Calculated properties

According to GFN1-xTB (tight binding), As3B4Sb (space group P-43m, no. 215) has a calculated Vickers hardness (empirical relation) of 17.12 GPa, a longitudinal wave speed c_L in a polycrystal of 7.135 km s⁻¹, a S-wave velocity of the polycrystalline material of 4.403 km s⁻¹ and a Debye temperature from elastic constants of 602.4 K.
According to PET-OMat-S (machine-learned potential), N4Sn3 (space group I-43d, no. 220) has a calculated Vickers hardness (empirical relation) of 6.614 GPa. In the lab, N4Sn3 (Fd-3m) shows a Vickers hardness of 11 GPa (load 1 N).